| Formula | Space group | Case | Theory | Remark | Result | expt. |
|---|---|---|---|---|---|---|
| Si2ON2 | Cmc21 | - | HSE06+D3 | - | unit-cell parameter a 8.831 Å; lattice constant b 5.451 Å; c-axis lattice parameter 4.823 Å | a = 8.843, b = 5.473, c = 4.835 Å (diffraction, on the paper's own axes) |
| B2 ScAg | - | - | BEEF-vdW | - | unit-cell parameter a 3.459 Å | a = 3.412 Å (experimental lattice constant quoted from earlier work) |
| K₃Ta₂AsSe₁₁ | Cc | - | GGA-PBE | - | formation energy from the elements -0.73 eV atom⁻¹ | - |
| YB₆ | Pm3̄m | - | vdW-DF-cx | - | longitudinal sound speed cl 8.55 km s⁻¹; vT 4.46 km s⁻¹; θD 615 K | Debye temperature = 706 K (CaB6-type cubic, single crystal, calorimetric, low-temperature specific heat) |
| rock-salt BaO | - | r2SCAN-optimized structure | r2SCAN with spin-orbit coupling, by independent particles and with the shift to HSE06's gap, at long wavelengths | - | refraction index 1.92; birefringence magnitude 0.000 | refractive index = 1.98 (at 589.3 nm, 293 K) |
| rock-salt BaS | - | - | vdW-DF-cx | - | c33 108 GPa; c44 17.4 GPa; c66 17.4 GPa | - |
| Li2WO3(TeO3) | P21/c | - | LAK | - | computed band gap Eg 4.28 eV | - |
| chromite (FeCr₂O₄) | - | - | HSE | - | unit-cell parameter a 8.369 Å | a = 8.37 Å (H1_1 (spinel type), diffraction) |
| Cu4O3 | I41/amd | - | GGA-PBEsol | - | V/N 11.7 Å3/atom | volume = 12.09 Å³/atom (diffraction) |
| γ-Ag₂WO₄ | Fd3̄m | - | RPBE | - | V/N 16.2 Å3/atom | - |
| cubic La₂O₃ | Ia3̄ | - | r2SCAN0 | - | formation energy from the elements -3.75 eV atom⁻¹ | La2O3 (P-3m1): formation enthalpy = -1794.1 kJ/mol (298 K) |
| roquesite (CuInS₂) | - | r2SCAN-optimized structure | HISS | - | computed band gap Eg 1.69 eV | band gap = 1.5 eV (optical absorption and thermoreflectance) |
| barite (BaSO₄) | - | - | BLYP | - | V/N 15.7 Å3/atom | volume = 14.45 Å³/atom (diffraction) |
| FeBr₂ | P3̄m1 | geometry from r2SCAN+U with rVV10 dispersion | r2SCAN+U+rVV10 with independent particles and r2SCAN+U+rVV10's gap, at 589 nm | - | refraction index 2.16; birefringence magnitude 0.130 | - |
| LaVI5O16 | P21/c | - | r2SCANh | - | unit-cell parameter a 7.505 Å; lattice constant b 18.068 Å; c-axis lattice parameter 12.662 Å; angle between the a and c axes 124.23 deg | - |
| ZrIrSn | P-62c | - | PBE0 | - | unit-cell parameter a 7.328 Å; c-axis lattice parameter 7.344 Å | a = 7.321, c = 7.322 Å (single crystal, single-crystal X-ray diffraction) |
| C15 LaRu₂ | - | - | r2SCANh | - | site-resolved spin magnetic moment of La 0.18 Bohr magnetons; site-resolved spin magnetic moment of Ru 1.14 Bohr magnetons | - |
| KH | Fm-3m | - | revPBE+D3 | - | formation energy from the elements -0.28 eV atom⁻¹ | formation enthalpy = -57.9 kJ/mol (NaCl type, 298 K) |
| bismuthinite (Bi2S3) | Pnma | - | PBE0 | - | static k value 59.3 | static permittivity = 100 (single crystal) |
| karrooite (MgTi2O5) | Cmcm | - | revPBE | - | K0 152 GPa | bulk modulus = 158 GPa (karrooite (pseudobrookite type), disordered cations, K' fixed at 4, high-pressure X-ray diffraction) |
| rhombohedral CrBr₃ | - | - | optB86b-vdW | without LO-TO splitting | maximum zone-center phonon frequency (no LO-TO splitting) 293 cm^-1 | highest zone-centre phonon = 278 cm⁻¹ (rhombohedral BiI3 type, single crystal, Raman spectroscopy) |
| orthorhombic CsPbBr3 | Pnma | - | RPBE | - | isotropic shear modulus 6.30 GPa; orientation-averaged Young's modulus 16.5 GPa; polycrystalline Poisson's ratio ν 0.308; c11 22.3 GPa; c12 8.3 GPa; c13 12.8 GPa | Young's modulus = 15.8 GPa |
| Bi2Fe4O9 | Pbam | - | PBE+U | in its own antiferromagnetic order | net magnetization 0.00 μB/atom | - |
| magnesite (MgCO₃) | - | - | r2SCANh | - | optical dielectric constant 2.61 | - |